formula	symmetry	case	method	remark	result	measured
trigonal SnSi₇C₈	P3m1	sheared by +2.25% between the [112̄0] and [0001] axes	GFN1-xTB (tight binding)	-	average electron effective mass 0.89 m_e	-
orthorhombic BaCa₂Ti₃O₉	Cmmm	+0.5% (100) biaxial strain	PET-OMat-S (machine-learned potential)	-	V/N 12.3 Å³/atom	-
tetragonal Sr₂RuNbO₆	I4/m	-	PBEsol	-	D(E) averaged from about 0.2 eV below to about 0.2 eV above EF 0.330 states/eV per atom; spin polarization near EF -71.05 %; largest local magnetic moment (spin contribution) 0.732 μB	-
ZrSi3Ge4	Amm2	-	PBE	-	V/N 24.1 Å³/atom	-
orthorhombic CuAuClI	Pmm2	-	r2SCAN+D4	-	theoretical band gap 0.48 eV	-
orthorhombic TaMo₅	Cmmm	+1% (001) biaxial strain	PBE	-	unit cell dimension a 4.554 Å; unit-cell edge length b 13.63 Å; c 3.165 Å; mass density 11.17 g/cm3; average nearest-neighbor distance 2.747 Å; shortest Mo nearest-neighbour distance 2.733 Å	-
orthorhombic Gd₂GaAl₅	Cmcm	-	PBE+U	-	unit cell dimension a 4.333 Å; unit-cell edge length b 16.45 Å; c 9.243 Å	-
monoclinic Li₄Cr₃FeO₈	C2	-	PBE+U	-	total magnetic moment per atom 0.12 μB/atom	-
monoclinic Si₂CO₆	C2	-	MACE-MPA-0 (machine-learned potential)	-	ΔEf -2.27 eV/atom	-
tetragonal BaTiO3	P4mm	-	LDA	-	theoretical band gap 1.77 eV	band gap 3.3 eV (tetragonal)
hexagonal FeCo₉	P6̄m2	uniaxial [11̄00] strain of +3%	MEAM (force field)	-	V/N 11.3 Å³/atom	-
monoclinic NaOH	-	uniaxial [001] strain of -0.8%	PBE	-	V/N 11.1 Å³/atom	unstrained NaOH (P21/m): volume 10.98 Å³/atom (diffraction)
tetragonal Pb₂GaNbO₆	P4/mmm	-	PBE	doubtful	average electron effective mass 0.40 m_e	-
HfZrAl	Ima2	-	LDA	-	V/N 19.5 Å³/atom	-
orthorhombic MnPd₂	Pnma	-	MACE-MPA-0 (machine-learned potential)	-	V/N 15.3 Å³/atom	-
Mg3ZnO4	Cmmm	+2.4% biaxial strain in the (001) plane, other dimensions held	rigid-ion Morse (force field)	-	strain energy per atom 13.12 meV/atom; average in-plane stress (σxx + σyy)/2 (tensile > 0) 8.765 GPa	-
La2Mn3FeSi4	P-4m2	-	PBE	-	V/N 16.9 Å³/atom	-
monoclinic Hf₂ZrCN₂	Pm	-	PET-MAD-S 1.6 (machine-learned potential)	-	ΔEf -1.71 eV/atom	-
orthorhombic CoAgCu₃	Imm2	uniaxial [010] strain of -0.5%	PBE	-	total magnetic moment per atom 0.33 μB/atom	-
tetragonal Sr₃Ti₂ZrO₉	P4/mmm	-	PBE	-	ΔEf -3.16 eV/atom	-
tetragonal W₂SiC	P4/mmm	lattice fixed to that of Ta₂SiC	PET-OMAD-S (machine-learned potential)	-	C44 25.02 GPa; ν (Hill average) 0.380; longitudinal wave velocity of the polycrystalline aggregate 4.596 km s⁻¹; aggregate shear-wave velocity VS 2.023 km s⁻¹; Debye temperature ΘD from the average sound velocity 283.5 K	-
cubic PdPt₃	Pm3̄m	-	PBEsol	-	V/N 14.9 Å³/atom	-
Lu2AgTl	Fm-3m	at 6 GPa	r2SCAN	-	D(E) averaged from about 0.2 eV below to about 0.2 eV above EF 0.540 states/eV per atom; ⟨vF⟩ 3.823 10⁵ m/s	-
W₂S₃Se	-	2D sheet, uniaxially strained in-plane by +1%, normal to a shortest lattice vector	PBEsol	-	transverse in-plane strain ε_trans -0.189 %	-
trigonal GeSi₅	P3m1	-	optB88-vdW	-	lowest ω_opt(Γ) (< 0 if imaginary) 87.37 1/cm	-
rhombohedral In₄GaAl₂P₇	R3m	uniaxial [0001] strain of -2%	PBE	-	hole effective mass mh* harmonically averaged over directions 0.239 m_e	-
rhombohedral Ru₅Ir	R32	uniaxial [112̄0] strain of -3%	PBEsol	-	V/N 13.2 Å³/atom	-
hexagonal IrRhPt₆	P6̄m2	-2.4% (0001) biaxial strain	PBE	-	theoretical band gap 0.00 eV	-
cubic NiCu₇	Fm3̄m	-	PBEsol	-	V/N 11.2 Å³/atom	-
Si-III	-	+3% equibiaxial strain in (001), other strain components zero	EDIP (force field)	-	strain energy per atom 27.00 meV/atom; average in-plane stress (σxx + σyy)/2 (tensile > 0) 7.593 GPa	-
tetragonal KCuTeN₂	P4̄m2	-	PBE	-	V/N 19.8 Å³/atom	-
hexagonal NaSnSb	P6₃mc	-	PBE	-	C44 10.69 GPa; ν (Hill average) 0.274; longitudinal wave velocity of the polycrystalline aggregate 2.888 km s⁻¹; aggregate shear-wave velocity VS 1.611 km s⁻¹; Debye temperature ΘD from the average sound velocity 167.3 K	-